Simulation summary

DFT (PBE) predicts that NiAs-type CrSe (space group P63/mmc) (+5.4% shear strain between [1-100] and [0001]) (remark: not the ground state) has a net magnetization of 1.90 Bohr magnetons per atom. DFT (PBEsol) predicts that Na2NiO2 (space group I4/mmm) (remark: not the ground state) has a net magnetization of 0.40 Bohr magnetons per atom. PBE+U gives the cobalt zirconium oxide CoZrO3 (space group R3c) a net magnetization of 0.00 Bohr magnetons per atom. In experiments on CrTe1.6 (alloy, C2/m) at ambient pressure, the saturation moment per atom is 0.9231 μB (saturation magnetization). DFT (PBE) gives Cr5Te8 (space group P-3m1) (at 1 GPa) a net magnetization of 1.06 Bohr magnetons per atom. rev-vdW-DF2 gives the vanadium tin sulfide VSn2S6 (space group P-3m1) (-1.5% uniaxial strain along [0001]) a net magnetization of 0.11 Bohr magnetons per atom. DFT-LDA gives Fe3CoNi8 intermetallic (space group P2/m) (+1.5% uniaxial strain along [001]) a net magnetization of 1.29 Bohr magnetons per atom. r2SCAN meta-GGA predicts that the rubidium sodium manganese fluoride Rb2NaMnF6 (space group I4/mmm) has a net magnetization of 0.40 Bohr magnetons per atom. PBE+U gives NaPCrO4 (space group R-3) a net magnetization of 0.57 Bohr magnetons per atom.